| Compound | Symmetry | System | Theory | Remark | Result | experiment |
|---|---|---|---|---|---|---|
| orthorhombic Ti₃MoS₂Se₆ | Pmm2, #25 | - | rVV10 | - | bulk modulus 45 GPa | - |
| tetragonal NiAl₄Si | P4/mmm, #123 | - | LDA | - | density of states within about 0.2 eV of the Fermi energy 0.329 states/eV per atom | - |
| monoclinic Ag₂SiS₃ | Cc, #9 | under 8 GPa | r2SCAN | - | ε_s 10.1 | - |
| orthorhombic LaAg₂ZnIn | Cmcm, #63 | - | PBEsol | - | density of states within about 0.4 eV of the Fermi energy 0.657 states/eV per atom; frequency of the highest optical mode at Γ in the computed cell 217.5 cm-1 | - |
| monoclinic VW₂CN₂ | C2, #5 | under 15 GPa | r2SCAN | - | density of states within about 0.2 eV of the Fermi energy 0.329 states/eV per atom | - |
| hexagonal GaBNAs | P6̄m2, #187 | +1% (0001) biaxial strain | HSE06+D3(BJ) | - | computed smallest valence-to-conduction band gap at the same k-point 0.639 eV | - |
| orthorhombic YAg₂Ga₂ | Fmmm, #69 | - | HSEsol | - | density of states within about 0.4 eV of the Fermi energy 0.407 states/eV per atom | - |
| HfPdAgIn | F-43m | - | r2SCAN | - | volume per atom 18.2 Å³ per atom | - |
| tetragonal SrCuIrGe₂ | I4̄m2, #119 | - | PET-OMat-S (machine-learned potential) | - | bulk modulus 72 GPa | - |
| orthorhombic HfSn₃Zr₄N₂ | Fmmm, #69 | - | MACE-MPA-0 (machine-learned potential) | - | volume per atom 20.0 Å³ per atom | - |
| rhombohedral MgGa₂ | R3̄m, #166 | - | PBEsol | - | density of states within about 0.2 eV of the Fermi energy 0.467 states/eV per atom; ⟨v_F⟩ 9.243 10⁵ m/s; C11 40.31 GPa; C12 56.80 GPa; C13 30.76 GPa; C33 87.89 GPa | - |
| Ba2AgCu2 | R-3m | - | PET-MAD-S 1.6 (machine-learned potential) | - | bulk modulus 19 GPa | - |
| orthorhombic Mo₃Rh₅ | Amm2, #38 | - | r2SCAN-L | - | volume per atom 14.5 Å³ per atom | - |
| tetragonal CaAlSi | I4₁md, #109 | - | PBEsol | - | in-plane ρλ product 18.07 10⁻¹⁶ Ω m²; out-of-plane (c-axis) ρλ product 20.11 10⁻¹⁶ Ω m²; ν_VRH 0.221; speed of sound (longitudinal, polycrystalline) 7.077 km/s; polycrystalline shear wave velocity 4.237 km/s; θ_D^el 501.9 K | - |
| trigonal HgZn₇S₇Se | P3m1, #156 | - | PET-OMAD-S (machine-learned potential) | without LO-TO splitting | highest optical phonon frequency at Γ 337 cm-1 | - |
| chalcostibite CuSbS₂ | - | under 2 GPa | r2SCAN | - | min. optical phonon freq. at Γ (imag. as negative) 32.50 cm-1; average lattice thermal conductivity at 300 K 3.699 W m-1 K-1; orientation-averaged phonon thermal conductivity at 300 K for isotopically pure material 3.712 W m-1 K-1 | CuSbS2 (Pnma) at ambient pressure: thermal conductivity 1.5 W/(m K) (300 K) |
| GaAl2NP2 | Imm2 | - | vdW-DF2 | - | polycrystalline shear wave velocity 4.370 km/s; θ_D^el 548.9 K | - |
| monoclinic GaVO₄ | C2/m, #12 | - | PET-MAD-S 1.6 (machine-learned potential) | - | Hill-averaged shear modulus G_H 61.34 GPa; aggregate Young's modulus Y (VRH) 162.0 GPa; ν_VRH 0.321; speed of sound (longitudinal, polycrystalline) 7.186 km/s; polycrystalline shear wave velocity 3.692 km/s; θ_D^el 547.7 K | - |
| Ca3N2 | P-3m1 | - | evGW@r2SCAN | - | computed smallest valence-to-conduction band gap at the same k-point 3.307 eV | Ca3N2 (α, anti-bixbyite, Ia-3): band gap 1.55 eV |
| K2HfWO6 | Fm-3m | - | PBEsol | - | bulk modulus 184 GPa | - |
| tetragonal NaGaPbO₄ | I4̄, #82 | - | r2SCAN | - | ΔH_f -1.49 eV/atom | - |
| cubic Cs₃SO₄Cl | P4̄3m, #215 | - | HSE06 | - | computed band-gap energy 5.28 eV | - |
| cubic Cs₂LiBiCl₆ | Fm3̄m, #225 | - | PBEsol | - | min. optical phonon freq. at Γ (imag. as negative) 25.37 cm-1 | - |
| Nb4W5 | P-3m1 | - | rMS-RPBEl | doubtful | density of states within about 0.2 eV of the Fermi energy 0.528 states/eV per atom | - |